Sn2S3Se [Pm]
functional: r2SCAN0
calculated smallest direct gap: 2.828 eV

InB3P2As2 [Amm2]
functional: HSE12s
remark: doubtful
calculated smallest direct gap: 0.498 eV

LiKMoO4 [I-4], on the lattice of LiAgMoO4
functional: HSE06
calculated smallest direct gap: 6.131 eV

Al2InN3 [Imm2], under biaxial strain of -0.5% in the (010) plane
functional: GLLB-SC
calculated smallest direct gap: 3.185 eV

Cd4SSe2Te [P-4m2], at a pressure of 4 GPa
functional: PBEsol
calculated smallest direct gap: 0.578 eV

scheelite-type yttrium vanadate, -2% [001] uniaxial strain
functional: PBE0
calculated smallest direct gap: 5.133 eV
lab value: unstrained YVO4 (I41/amd): optical gap 4.0 eV (approximate absorption edge)

Sn5SSe3Te [I4mm], on the lattice of Pb5SSe3Te
functional: HSE06
calculated smallest direct gap: 0.516 eV

Pb4GeS3Se2 [I4mm], constrained to the Pb4SnS3Se2 lattice
functional: PBEsol+SOC
calculated smallest direct gap: 0.306 eV

Al3In2P3As2 [R3m], constrained to the In2Ga3P3As2 lattice
functional: r2SCAN
calculated smallest direct gap: 1.550 eV

lithium iodide (LiI) [P-3m1], +1% [1-100] uniaxial strain
functional: LDA
calculated smallest direct gap: 3.876 eV
lab value: unstrained LiI (Fm-3m): optical gap 5.94 eV (lowest exciton peak)

RuPSe [P2_1/c]
functional: CAM-B3LYP
calculated smallest direct gap: 4.156 eV

AlInS2 [Cm]
functional: GW (G0W0@r2SCAN)
calculated smallest direct gap: 2.007 eV

Cs2ScAlTe4 [C2]
functional: DD-RSH-CAM
calculated smallest direct gap: 3.700 eV

Sc3O4Br [P4/mmm]
functional: HSE06
calculated smallest direct gap: 3.042 eV

AlGaBAs3 [P3m1], at a pressure of 10 GPa
functional: r2SCAN0
calculated smallest direct gap: 2.262 eV

AlIn3P3As [Amm2], constrained to the Ga3AlP3As lattice
functional: HSE06
calculated smallest direct gap: 2.057 eV

strontium carbonate (SrCO3) [R3m]
functional: HSE06
calculated smallest direct gap: 6.467 eV
hole mass (harmonic mean over directions): 1.845 m_e
shear modulus (Hill average): 31.14 GPa
Young's modulus (Hill average): 78.46 GPa
elastic constant C11: 142.4 GPa
elastic constant C12: 44.49 GPa
lab value: SrCO3 (strontianite (aragonite type), Pnma): shear modulus 32 GPa (single crystal, 298 K, from single-crystal stiffnesses, Brillouin spectroscopy)

Rb2YH5 [I4mm]
functional: HSE06
calculated smallest direct gap: 4.055 eV

3R-silver indium oxide, under biaxial strain of -0.8% in the (11-20) plane
functional: r2SCAN-L
calculated smallest direct gap: 1.272 eV
lab value: unstrained AgInO2 (3-layer polytype, R-3m): smallest direct gap 3.0 eV (powder, diffuse reflectance)

CdAs2 [Pna21]
functional: rSCAN
calculated smallest direct gap: 1.199 eV

SnGeBi2Te5 [R3m], +2.4% uniaxial strain along [1-100]
functional: rev-vdW-DF2
calculated smallest direct gap: 0.272 eV

Sn3S2Se4 [P3m1], uniaxial strain ∥ [0001]: +1%, transverse dimensions constant
functional: HSE06+D3(BJ)
calculated smallest direct gap: 1.717 eV
energy relative to the unstrained cell: 0.286 meV/atom
uniaxial stress, positive in tension: 0.360 GPa

Zn2CdBeS4 [R3m]
functional: DSH
calculated smallest direct gap: 3.410 eV

HgZnSe2 [Cm], at 4 GPa
functional: HSE06
calculated smallest direct gap: 1.059 eV

4H-carborundum
functional: r2SCAN0
calculated smallest direct gap: 5.405 eV
lab value: SiC (cubic, F-43m): smallest direct gap 6.0 eV (300 K)

Mg2LiNaI6 [Cm]
functional: r2SCAN+D3(BJ)
calculated smallest direct gap: 4.053 eV

Al3InPAs3 [Pmm2], at a pressure of 4 GPa
functional: TASK
calculated smallest direct gap: 2.200 eV

4H-ZnS [P63mc], +2% uniaxial strain along [11-20], other dimensions held
functional: HSE12
calculated smallest direct gap: 3.673 eV
lab value: unstrained ZnS (4H, P63mc): band gap 3.85 eV

SnCdHg3S5 [R3m]
functional: HSE06
calculated smallest direct gap: 1.001 eV

GaSc2N3 [Immm]
functional: HSE06
calculated smallest direct gap: 2.893 eV

CaGaAsO [P63mc], on the lattice of CaAlAsO
functional: r2SCAN+D3(BJ)-ATM
calculated smallest direct gap: 2.364 eV

Zn4PbTe2Se3 [Cm], constrained to the PbCd4Te2Se3 lattice
functional: HSE06
calculated smallest direct gap: 1.994 eV